Computed values

r2SCAN+rVV10 run on ScRuCuTe [F-43m] finished: volume per atom = 16 Å^3/atom
r2SCAN run on monoclinic Sc2Zr2C3 [C2/m, #12] finished: volume per atom = 15 Å^3/atom
r2SCAN run on Cu2Cd5InS8 [P-42m] finished: volume per atom = 23 Å^3/atom
r2SCAN run on monoclinic Ta2Ni3Pd3 [P21/m, #11] finished: volume per atom = 14 Å^3/atom
r2SCAN run on trigonal Ti6O7 [P3121, #152] finished: volume per atom = 11 Å^3/atom
r2SCAN run on Hf3Os2Pd2 [I4/mmm] finished: volume per atom = 17 Å^3/atom
r2SCAN run on orthorhombic Pt2Al [Pnma, #62] finished: volume per atom = 15 Å^3/atom
r2SCAN run on cubic HfNb2O7 [Pa-3, #205] finished: volume per atom = 19 Å^3/atom
r2SCAN run on Ta3Co4Be8 [Fm-3m] finished: volume per atom = 10 Å^3/atom
r2SCAN+rVV10 run on tetragonal PbSnTe2 [P4/m, #83] finished: volume per atom = 36 Å^3/atom
r2SCAN run on trigonal Sr2ThAs2Se [P-3m1, #164] finished: volume per atom = 30 Å^3/atom
r2SCAN+rVV10 run on orthorhombic CsC8Te [Pmmm, #47] finished: volume per atom = 24 Å^3/atom
r2SCAN run on rhombohedral V12O13 [R-3, #148] finished: volume per atom = 10 Å^3/atom
HSE06 run on Sr3SiO [Pnma] finished: volume per atom = 26 Å^3/atom; vs experiment: volume 25.54 Å³/atom (diffraction)
r2SCAN run on triclinic Li3SrAlO4 [P-1, #2] finished: volume per atom = 11 Å^3/atom
r2SCAN+U run on cubic LiTl2CeF6 [Fm-3m, #225] finished: volume per atom = 16 Å^3/atom